DFT results

r2SCAN+rVV10 run on CuTaSe2 in P6_3mc finished: B0 = 117 GPa
r2SCAN run on Mg3Zn5Pt4O16 in Cmm2 finished: net spin moment = 0.00 Bohr magnetons per atom
r2SCAN run on BaCa9Ir20 in P-3m1 finished: atomic volume = 17.9 A^3/atom
r2SCAN+rVV10 run on PtIn2Te2Se2 in P3m1 finished: net spin moment = 0.00 Bohr magnetons per atom
r2SCAN run on Hf3AlC2 in C2/m finished: atomic volume = 14.7 A^3/atom
r2SCAN run on columbite-type magnesium metaniobate finished: ΔHf = -2.99 eV/atom [experiment: formation enthalpy = -2576 kJ/mol (powder, DSC heat of reaction of MgO with Nb2O5)]
r2SCAN+rVV10 run on Rh2SnTe in P2_1 finished: calculated band gap = 0.00 eV
r2SCAN run on FePd6(20-1) in C2/m finished: surface energy σ = 1.86 J/m2
r2SCAN run on Hf3Pt2CuInGe2 in P3m1 finished: atomic volume = 19.4 A^3/atom
r2SCAN run on Bi16AuZr15O56 in P1 (remark: the magnetic order is undecided) finished: maximum local magnetic moment = 0.25 μ_B
r2SCAN run on Hf2TaW3(21-31) in R-3m finished: work function Φ = 3.68 eV
r2SCAN run on Mg2Ti2GaB5 in P-3m1 finished: ΔHf = -0.69 eV/atom
HSE06, as a correction to r2SCAN+rVV10 run on MgCdTe2 in I-42d, (110) surface finished: HSE06 ionisation potential (IP) for the lowest-energy facet = 6.08 eV, electron affinity χ calculated with HSE06 = 3.49 eV
r2SCAN, from the Fermi surface run on ZrCoNi4 in F-43m finished: directionally averaged Drude plasma energy = 3.43 eV
r2SCAN run on alpha-thorium dicarbide finished: calculated band gap = 0.00 eV [experiment: band gap = 0 eV (metallic, no gap)]
r2SCAN run on AgCd2BS4(102) in I-42m finished: semilocal IP = 5.86 eV, E_vac − E_CBM (semilocal DFT) = 4.24 eV